According to PBE, a freestanding sheet of VSnSe4 (εyy = +2%, other strain components zero, y in-plane and ⊥ shortest lattice vector) has a calculated bandgap energy of 0.00 eV.

At the PBE level, monoclinic TiTa2NbC4 (#10) shows an a-axis lattice constant of 5.445 Å, a unit-cell parameter b of 3.146 Å, a cell length c of 5.452 Å, a mass density of 10.39 g cm⁻³, an average nearest-neighbor distance ⟨dNN⟩ of 2.218 Å and a β (conventional cell) of 109.5 °.

According to PBE, Ga3PAs2 (P3m1) (on the lattice of Al3PAs2) has a directionally averaged hole effective mass (harmonic mean) of 0.093 m_e, a modulus of rigidity (Hill average) of 44.16 GPa, a polycrystalline Young's modulus (Hill) of 108.8 GPa, a single-crystal elastic constant C11 of 133.7 GPa and a single-crystal elastic constant C12 of 38.39 GPa.

According to r2SCAN, a freestanding sheet of BiTeCl has a ΔEf of -0.51 eV/atom.

According to vdW-DF-C09, tetragonal Pb2ZrSnO6 (#99) has a lowest zone-center optical phonon frequency (negative if imaginary) of -114.5 cm-1.

According to PBE, trigonal Li2HfN2 (#164) has a lowest zone-center optical phonon frequency (negative if imaginary) of 188.9 cm-1, an orientationally averaged electronic relative permittivity εr,∞ of 7.079 and a directionally averaged long-wavelength refractive index of 2.661.

According to MACE-MPA-0 (machine-learned potential), cubic LaCoO3 (#221) has a V/N of 11.7 Å³ per atom. Experimentally, it has a volume of 11.15 Å³/atom (diffraction).

At the PBE level, orthorhombic InGaTe2 (#23) ((010) biaxial strain, ε = +1%) shows a calculated bandgap energy of 0.00 eV.

According to GLLB-SC, In2BSbAs2 (Imm2) (-1.5% biaxial strain in the (001) plane) has a calculated bandgap energy of 0.36 eV.

At the PBEsol level, rhombohedral Cs2CdS2O6 (#166) shows a mass density of 4.669 g cm⁻³, an average nearest-neighbor distance ⟨dNN⟩ of 1.898 Å, an a-axis lattice constant of 5.634 Å, a cell length c of 20.89 Å and a S-site bond length averaged over the 3 nearest neighbours of 1.548 Å.

At the PBE level, tetragonal Al3As2Sb (#119) (-0.75% [001] uniaxial strain) shows an average electron effective mass of 0.11 m_e.

At the r2SCAN level, tetragonal Ta3W3N4 (#99) (uniaxially strained by +2.25% along [001], zero transverse strain) shows a density of electronic states g(E) within roughly 0.2 eV on either side of the Fermi level of 0.252 states/eV per atom, an energy relative to the unstrained structure of 8.662 meV per atom and a uniaxial stress (tension positive) of 10.42 GPa.

At the PBEsol level, hexagonal VSiC2 (#186) (-2.25% [1-100] uniaxial strain) shows a V/N of 10.7 Å³ per atom.

According to MACE-MPA-0 (machine-learned potential), trigonal BiLuO3 (#156) has a bulk modulus of 144 GPa.

At the PBE level, monoclinic MnFe5Sn2Ge2 (#8) (+3% [100] uniaxial strain) shows a distance from tin to the furthest atom in its first coordination sphere of 3.054 Å and an average Poisson strain of -0.754 %.

At the r2SCAN level, trigonal TaVCN (#157) shows a V/N of 10.1 Å³ per atom.

At the TPSS level, hexagonal BN ((0001) biaxial strain, ε = -1%) shows a calculated bandgap energy of 3.72 eV. Experimentally, unstrained BN (hexagonal, P63/mmc) has a band gap of 6.4 eV (approximate).

According to BLYP, cubic TiGeO4 (#216) (at 1.5 GPa) (remark: without LO-TO splitting) has a highest Γ-point phonon frequency of 995 cm-1.

At the PBEsol level, orthorhombic Pd2Si (#62) shows a ΔEf of -0.75 eV/atom. As measured, Pd2Si (P-62m) has a formation enthalpy of -240.2 kJ/mol.

At the LDA level, orthorhombic Co3NiSi8 (#65) shows a V/N of 12.4 Å³ per atom.

According to PBEsol, trigonal Mg2PI (#156) has a modulus of rigidity (Hill average) of 9.21 GPa, a polycrystalline Young's modulus (Hill) of 24.59 GPa, a single-crystal elastic constant C11 of 61.09 GPa, a single-crystal elastic constant C12 of 33.77 GPa and a single-crystal elastic constant C13 of 8.93 GPa.

According to PBE, tetragonal La2ScAlO6 (#87) ((001) biaxial strain, ε = +1%) has a V/N of 12.5 Å³ per atom.

At the MACE-MPA-0 (machine-learned potential) level, trigonal AlBN2 (#156) ((0001) biaxial strain, ε = -2.4%) shows a V/N of 7.9 Å³ per atom.

According to LDA, tetragonal BiCoS3 (#99) (-1% [001] uniaxial strain) (remark: doubtful) has an energy relative to the unstrained structure of 0.410 meV per atom.